Experiment gives NiWO4 (P2/c) an ordered moment of 2.25 μB (single crystal, for Ni, single-crystal neutron diffraction). At the revPBE level, NiWO4 (space group P2/c) shows a spin moment of Ni of 1.53 μB. At the DFT-HSE06 level, Yb2Ni12P7 (space group P-6) shows a spin moment of Ni of 0.28 μB. According to B3LYP, orthorhombic Ruddlesden–Popper La4Ni3O10 (space group Cmce, #64) has a spin moment of Ni of 1.44 μB. When NiPS3 (C2/m) is measured, the ordered moment is 1.05 μB (for Ni, by neutron diffraction). At the LAK level, NiPS3 (space group C2/m, #12) shows a spin moment of Ni of 1.52 μB.